First-principles data

Q: What does DFT-HSE06 give for Mg3Cd3S4Te2 (No. 156)?
A: The volume is 27.3 Å³/atom.

Q: What does DFT-PBEsol give for Cd2STe (No. 115)?
A: The volume is 29.2 Å³/atom.

Task: estimate the SevenNet-0 (machine-learned potential) result for LiTl2AlCl6 (Fm-3m).
Answer: volume 24.5 Å³/atom

Task: estimate the DFT-PBEsol result for CuSnBi (P63mc) (at 2 GPa).
Answer: volume 23.2 Å³/atom

Task: estimate the MACE-MPA-0 (machine-learned potential) result for AlGa3PN3 (No. 6).
Answer: volume 13.4 Å³/atom

In the lab, SnSe2 (P-3m1) shows a volume of 25.64 Å³/atom (diffraction).
Q: What does DFT (LDA) give for 1T-SnSe2 (P-3m1)?
A: The volume is 24.7 Å³/atom.

Q: What does DFT-PBEsol give for Cu3Pt (No. 221) (+1% uniaxial strain parallel to [110])?
A: The volume is 12.4 Å³/atom.

In experiments on BP (F-43m), the volume is 11.77 Å³/atom (diffraction).
Task: estimate the OFR2 result for boron phosphide (BP) (No. 166).
Answer: volume 11.8 Å³/atom